First-principles data

With DFT-LDA, we obtain for Ruddlesden-Popper Sr2ZrO4 [I4/mmm] (uniaxially strained by -0.8% along [001]) a theoretical minimum direct band gap of 3.144 eV.
Calculations on trigonal HfSiC2 [P3m1] with DFT (PBE) yield a theoretical minimum direct band gap of 1.217 eV.
With HSE06@PBE, we obtain for hexagonal CsMgCl3 [P63/mmc] (-1.2% biaxial strain in the (0001) plane) a theoretical minimum direct band gap of 6.522 eV. Experiment gives unstrained CsMgCl3 (P63/mmc) a band gap of 8.5 eV.
Calculations on tetragonal ordered Cd0.2Zn0.8Te [I-4m2] with DFT-LDA yield a theoretical minimum direct band gap of 1.085 eV.
Calculations on hexagonal ordered W0.5Mo0.5STe [P-6m2] (at a pressure of 6 GPa) with DFT-LDA (remark: doubtful: the gap is so narrow that the bands may be crossed or inverted) yield a theoretical minimum direct band gap of 0.480 eV.
With mBJ, we obtain for 39R-SiC (+4.5% (0001) biaxial strain) a theoretical minimum direct band gap of 3.773 eV. Measurements on unstrained SiC (3C, F-43m) find a smallest direct gap of 6.0 eV (298 K).
Calculations on monoclinic ordered Sn0.1Si0.4Ge0.5 [Cm] (uniaxially strained by -1% along [001]) with DFT-LDA yield a theoretical minimum direct band gap of 0.565 eV.
Calculations on Sn4S2SeTe [Pm] with DFT-LDA yield a theoretical minimum direct band gap of 0.670 eV.